DFT results

- TeGeO4 (space group Cmmm): SevenNet-l3i5 (machine-learned potential) (remark: without LO-TO splitting) top optical phonon 622 cm⁻¹
- hexagonal WSi2, +1% biaxial strain in the (11-20) plane: r2SCAN meta-GGA (remark: without LO-TO splitting) top optical phonon 411 cm⁻¹ [expt.: WSi2 (I4/mmm): highest zone-centre phonon 450 cm⁻¹ (film, Raman scattering)]
- tetragonal Sr2ZrTiO6 (space group I4/m), +1% uniaxial strain along [001], other dimensions held: r2SCAN meta-GGA (remark: without LO-TO splitting) top optical phonon 806 cm⁻¹
- 3C-SiC: DFT (PBEsol) (remark: without LO-TO splitting) top optical phonon 786 cm⁻¹ [expt.: highest zone-centre phonon 797.5 cm⁻¹ (3C (zinc blende), 292 K, FTIR reflectance)]
- InP: DFT (PBE) (remark: without LO-TO splitting) top optical phonon 283 cm⁻¹ [expt.: highest zone-centre phonon 302 cm⁻¹ (zinc blende, confocal micro-Raman)]
- Cu3CTe (space group Pmmm): DFT (PBE) (remark: without LO-TO splitting) top optical phonon 667 cm⁻¹
- trigonal Al2InGa3As6 (space group P31m), +1.6% biaxial strain in the (0001) plane: r2SCAN meta-GGA (remark: without LO-TO splitting) top optical phonon 351 cm⁻¹
- hexagonal SiP2O7 (space group P6_3/m), +3% biaxial strain in the (0001) plane, other dimensions held: DFT (PBEsol) (remark: without LO-TO splitting) top optical phonon 1228 cm⁻¹ [expt.: unstrained SiP2O7 (cubic, Pa-3): highest zone-centre phonon 1234 cm⁻¹ (polycrystal, Ag mode, Raman spectroscopy)]
- trigonal Hf3TiS4Se4 (space group P3m1): PET-MAD-S 1.6+D3(BJ) (machine-learned potential) (remark: without LO-TO splitting) top optical phonon 331 cm⁻¹
- Nb2S3Se (space group P3m1): GFN1-xTB (tight binding) (remark: doubtful: it relaxed to a cell whose proportions differ from the given one's by over 8%; without LO-TO splitting) top optical phonon 341 cm⁻¹
- orthorhombic ZrMo3Si4 (space group Pmm2): PET-OMat-S (machine-learned potential) (remark: doubtful: it relaxed to a cell whose proportions differ from the given one's by over 8%; without LO-TO splitting) top optical phonon 422 cm⁻¹
- monoclinic MgScGaSnN4 (space group Pm): DFT (PBEsol) (remark: without LO-TO splitting) top optical phonon 677 cm⁻¹